First-principles data

When ZnCdSn2P3As (P1) (+2% biaxial strain in the (001) plane) is calculated with HSE06, the distance from Cd to its farthest first-shell neighbor is 2.658 angstrom and the εzz (z normal to the (001) plane) is -2.081 %. We ran WC on Co3NiSi8 (Pm-3m) (+4.5% biaxial strain in the (110) plane) and found that its cell volume per atom is 13.3 Å³/atom. We ran SevenNet-l3i5 (machine-learned potential) on ZrOsSi (P-62m) and found that its lowest Γ-point phonon frequency excluding acoustic modes (imaginary reported as negative) is 72.22 1/cm. We ran evGW@r2SCAN on scheelite-type bismuth arsenate and found that its calculated lowest direct band-gap energy E_dir is 5.368 eV. When MgSc2Ru (P4/mmm) is calculated with r2SCAN, the calculated VBM–CBM gap is 0.00 eV. We ran N12-SX on In3AlAs3Sb (Pmm2) (at 1 GPa) and found that its cell volume per atom is 27.9 Å³/atom. When fcc palladium (-0.75% biaxial strain in the (111) plane) is calculated with HISS, the density of states N(E) averaged over approximately EF ± 0.2 eV is 1.357 states/eV per atom and the average vF is 3.979 10⁵ m/s. When YSc2GaN4 (Pmm2) is calculated with LDA, the cell volume per atom is 13.9 Å³/atom. When Bi2O2BrI (P4mm) is calculated with r2SCAN+D3(BJ) (remark: without LO-TO splitting), the ω_max(Γ) is 462 1/cm. When LaRhPoO6 (P312) is calculated with PET-MAD-S 1.6 (machine-learned potential), the G_Hill is 46.24 GPa, the isotropic Young's modulus in the Voigt–Reuss–Hill (VRH) scheme is 123.7 GPa, the C11 is 221.5 GPa, the C12 is 127.2 GPa, the C13 is 91.47 GPa and the C33 is 136.5 GPa. We ran r2SCAN on BaCa4Cd (P4/mmm) (+1.5% biaxial strain in the (001) plane) and found that its cell volume per atom is 41.6 Å³/atom. When TiNiGa (P-62m) (+1% biaxial strain in the (10-10) plane) is calculated with r2SCAN, the c-axis lattice parameter is 3.149 angstrom, the ρ is 7.082 g/cm3, the average nearest-neighbor distance is 2.486 angstrom, the shortest Ga–X distance (X in the first shell) is 2.411 angstrom, the distance from Ga to its farthest first-shell neighbor is 2.496 angstrom and the εzz (z normal to the (10-10) plane) is -0.838 %. In experiments on unstrained TiNiGa (P-62m), a = 6.798, c = 3.167 Å (diffraction). We ran Stillinger-Weber (force field) on Hg2ZnSe3 (Imm2) and found that its highest Γ-point phonon frequency of the simulation cell is 306.9 1/cm. We ran HISS on Ti2Te (P63/mmc) and found that its cell volume per atom is 19.5 Å³/atom. When TaNbN2 (P31m) is calculated with HSE06, the heat of formation is -1.30 eV atom⁻¹. We ran HSE06 on AgInGeO4 (I-4) and found that its cell volume per atom is 16.7 Å³/atom.